the vanadium manganese cobalt germanide VMn4Co10Ge5 (R-3m, no. 166) was studied in r²SCAN, where its states at the Fermi level per eV per atom of its element (V 3d) equals 0.75, its states at the Fermi level per eV per atom of its element (Mn 3d) equals 0.25, its states at the Fermi level per eV per atom of its element (Co 3d) equals 0.23, its states at the Fermi level per eV per atom of its element (Ge 4s) equals 0.020 and its states at the Fermi level per eV per atom of its element (Ge 4p) equals 0.14.
the calcium cerium oxide Ca2CeO4 (Pbam, no. 55) was studied in r²SCAN, where its formation energy equals -3.39 eV/atom.
Within r²SCAN, intermetallic YPdCu (Cmcm, no. 63) is found to have a computed band gap of 0.00 eV.
Within GW (G0W0@HSE06), tetradymite-type Sb2SeTe2 is found to have a computed band gap of 0.44 eV. In the lab, it shows a band gap of 0.34 eV (296 K, optical transmission).
intermetallic Zr8Rh3Ag (P4/mmm, no. 123) was studied in r²SCAN, where its interband ε2 (0.5 eV) equals 82, its interband ε2 (0.75 eV) equals 57, its interband ε2 (1 eV) equals 34, its interband ε2 (1.25 eV) equals 28, its interband ε2 (1.5 eV) equals 30 and its interband ε2 (2 eV) equals 27.
MgAl2(AsO4)2(OH)2·8H2O (P-1) was studied in HSE, where its computed least direct gap equals 6.39 eV and its computed band gap with spin-orbit coupling equals 6.30 eV.
Y4CuTe3 (Cmmm) was studied in r²SCAN+rVV10, where its nearest neighbours (Y–Cu) equals 2.85 Å and its nearest neighbours (Y–Te) equals 3.03 Å.
Ca2Ir12P7 (P-3) was studied in r²SCAN, where its electrons per atom (filled shells, Ir 5d) equals 7.9, its band centre from the Fermi level (filled shells, Ir 5d) equals -3.84 eV, its electrons per atom (filled shells, P 3p) equals 3.5 and its band centre from the Fermi level (filled shells, P 3p) equals -6.37 eV.
Within r²SCAN, intermetallic CaAuSn (Pnma, no. 62) is found to have a colour CIELAB (L*) of 76, a colour CIELAB (a*) of -2, a colour CIELAB (b*) of -4 and a colour CIELAB (C*) of 5.
Within r²SCAN, intermetallic BaCo2Ga6Al3 (P6/mmm, no. 191) is found to have an electrons per atom (filled shells, Ba 5p) of 5.9, a band centre from the Fermi level (filled shells, Ba 5p) of -14.03 eV, an electrons per atom (filled shells, Co 3d) of 8.1, a band centre from the Fermi level (filled shells, Co 3d) of -2.11 eV, an electrons per atom (filled shells, Ga 4s) of 1.1 and a band centre from the Fermi level (filled shells, Ga 4s) of -6.42 eV.
Ba5Mo2O10 (Cc) was studied in r²SCAN+U, where its gap slope with pressure equals -11.6 meV/GPa, its computed gap slope with log volume equals 0.87 eV, its computed least direct gap slope with log volume equals 0.46 eV, its log moment slope with log volume equals 0.38 and its hydrostatic bulk modulus equals 74.9 GPa.
Within r²SCAN+rVV10, the sodium lanthanum plutonium telluride Na3La2PuTe6 (C2/m, no. 12) is found to have an electrons per atom (filled shells, Te 5s) of 1.7, a band centre from the valence band top (filled shells, Te 5s) of -10.07 eV, an electrons per atom (filled shells, Te 5p) of 4.7 and a band centre from the valence band top (filled shells, Te 5p) of -1.67 eV.